DFT results

* SO$_{2}$ (sulfur dioxide) (Aea2), uniaxial strain ∥ [100]: +0.8%: r2SCAN+D3(BJ) (remark: doubtful: two programs disagree under rev-vdW-DF2) volume 16.9 Å³ per atom; vs measured: unstrained SO2 (Aea2): volume = 18.45 Å³/atom (143 K, diffraction)
* NbSn$_{2}$ (I4/mmm): PET-MAD-S 1.6 (machine-learned potential) energy relative to the Fddd structure 113.7 meV/atom
* Fr$_{2}$NiH$_{4}$ (I4/mmm): HSE06+BSE binding energy of the lowest direct exciton 1.740 eV, energy of the lowest bright exciton 1.686 eV, onset of strong absorption (10 per μm) 1.672 eV
* Nb$_{3}$Hf$_{3}$GeSi$_{2}$ (P-62m): LAK density of states within about 0.2 eV of the Fermi level 0.425 states/eV per atom